First-principles data

Within HISS, wurtzite ZnS (space group P63mc) (+2.25% shear strain between [1-100] and [0001]) is found to have a lowest optical phonon at the zone centre (negative if imaginary) of 75.89 cm⁻¹. C1 Hf1 Zr3 (space group Pm-3m, #221) (lattice fixed to that of HfZr$_{3}$O) was studied in r2SCAN meta-GGA, where its mean distance to the nearest neighbour equals 2.455 Å and its mean distance from the C site to its 6 nearest neighbours equals 2.267 Å. Within DFT (PBEsol), As2 La1 Ni1 Pd1 (space group I-4m2, #119) (+1.5% equibiaxial strain in (110), other strain components zero) (remark: without LO-TO splitting) is found to have a highest zone-center phonon frequency of 224 cm⁻¹. Within HSE06 hybrid DFT, La1 P1 Rh1 (space group I4$_{1}$md, #109) (uniaxially strained by -0.8% along [110]) is found to have a calculated band gap of 0.00 eV. Measurements on unstrained La1 P1 Rh1 (I41md) find a band gap of 0 eV (a metal, no gap). Within DFT (PBEsol), HfMoGa (space group Imma) is found to have a density of states within about 0.2 eV of the Fermi level of 0.688 states/eV per atom, a shear modulus (Hill average) of 85.39 GPa, a Young's modulus (Hill average) of 220.0 GPa, a Drude plasma energy (mean over directions) of 4.418 eV, a resistivity times mean free path, ρλ (mean over directions) of 11.54 10⁻¹⁶ Ω m² and a Poisson's ratio (Hill average) of 0.288. Within TASK, Fe1 K1 La2 O6 (space group R-3, #148) is found to have a net magnetic moment of 0.30 μB per atom. Within DFT (PBEsol), chalcopyrite AgGaS2 (space group I-42d) (+1.2% uniaxial strain along [110]) is found to have an energy relative to the unstrained cell of 0.646 meV/atom and a uniaxial stress, positive in tension of 0.823 GPa. Within DFT (PBEsol), Ir1 Mg1 Ru1 Ta1 (space group F-43m, #216) is found to have a formation energy of -0.51 eV per atom. Within DFT (PBEsol), Al3 Nb1 O7 (space group Cmcm, #63) (remark: doubtful) is found to have a mean electron effective mass of 1.24 electron masses. Within MGGAC, Br5 Ga1 H2 (space group P1, #1) is found to have a calculated band gap of 4.68 eV. Hf1 Pt1 S4 (space group P-3m1, #164) ((0001) biaxial strain, ε = -2%) was studied in optB88-vdW (remark: without LO-TO splitting), where its highest zone-center phonon frequency equals 341 cm⁻¹. Within r2SCAN meta-GGA, Ag1 Al2 Li1 Se4 (space group I-42m, #121) is found to have a formation energy of -0.98 eV per atom. Within DFT (PBEsol), Ni3 S1 (space group Cmcm, #63) ((001) biaxial strain, ε = +4.5%) (remark: without LO-TO splitting) is found to have a highest zone-center phonon frequency of 420 cm⁻¹. MgNbCo2 (space group P4/mmm) was studied in DFT (PBEsol), where its transverse speed of sound in a polycrystal equals 2.937 km/s and its elastic Debye temperature equals 405.7 K. Within PBEsol+DMFT, I1 La2 Ni2 (space group P-6m2, #187) is found to have a largest lasting moment of a d shell in the paramagnet of 0.118 μB, a largest instantaneous moment of a d shell of 1.020 μB and a mass enhancement of the quasiparticles of 1.234. Within DFT (PBEsol), NaLiHg2I6 (space group Cm) is found to have a mean electronic relative permittivity of 5.186 and a long-wavelength refractive index (mean over directions) of 2.277. Within HSE06 hybrid DFT, Al2 La2 Ni1 Zn3 (space group P3m1, #156) is found to have a calculated band gap of 0.00 eV. MnFeInGa (space group Pmmm) (-2% biaxial strain in the (010) plane) was studied in optB88-vdW, where its volume equals 14.6 Å³ per atom. Within HISS, Al1 Pd1 Rh1 Zn1 (space group Imm2, #44) is found to have a density of states within about 0.4 eV of the Fermi level of 0.281 states/eV per atom. Mg2 Pb2 S1 Se3 (space group P3m1, #156) was studied in SCAN, where its formation energy equals -0.90 eV per atom. Within r2SCAN meta-GGA, CaSi2Al2 (space group P4/nmm) (on the lattice of CaGa2Al2) is found to have a mean distance to the nearest neighbour of 2.707 Å and a mean distance from the Si site to its first shell of neighbours of 2.568 Å. In2AlAs2Sb (space group I-4m2) was studied in PET-MAD-S 1.6 (machine-learned potential), where its bulk modulus equals 56 GPa. Within r2SCAN meta-GGA, Ge1 In4 O14 Si3 (space group Pm, #6) (remark: without LO-TO splitting) is found to have a highest zone-center phonon frequency of 1069 cm⁻¹. Br2 I2 La3 O4 Y1 (space group I4mm, #107) was studied in HSE06+D3(BJ), where its calculated band gap equals 4.70 eV. Within r2SCAN meta-GGA, Al1 Pt4 Ti1 (space group Cmmm, #65) (remark: without LO-TO splitting) is found to have a highest zone-center phonon frequency of 360 cm⁻¹. Al3 Pt1 Ta2 (space group P6$_{3}$/mmc, #194) (lattice fixed to that of Ta$_{2}$NiAl$_{3}$) was studied in r2SCAN meta-GGA, where its density of states within about 0.4 eV of the Fermi level equals 0.329 states/eV per atom. HfSH2 (space group Pmn21) was studied in r2SCAN meta-GGA, where its formation energy equals -0.99 eV per atom. Within r²SCAN+D3(BJ), C1 S1 Se1 Ta2 (space group Cm, #8) is found to have a calculated band gap of 0.00 eV. wurtzite cadmium selenide (space group P6$_{3}$mc, #186) ((0001) biaxial strain, ε = -0.5%) was studied in DFT (PBEsol), where its volume equals 27.9 Å³ per atom. In the lab, unstrained CdSe (P63mc) shows a volume of 28.05 Å³/atom (diffraction). Within DFT-LDA, β-Ga2Se3 (space group Cc) is found to have a formation energy of -0.55 eV per atom. In experiments on Ga2Se3 (phase not stated), the formation enthalpy is -0.84127 eV/atom (298 K). Within r2SCAN meta-GGA, Ag1 Pt2 Sn1 Sr1 (space group I-4m2, #119) is found to have a resistivity at 300 K of 18.2 μΩ cm. Mg1 Sc2 Sn1 (space group P4/mmm, #123) was studied in DFT-LDA, where its lowest optical phonon at the zone centre (negative if imaginary) equals 145.5 cm⁻¹.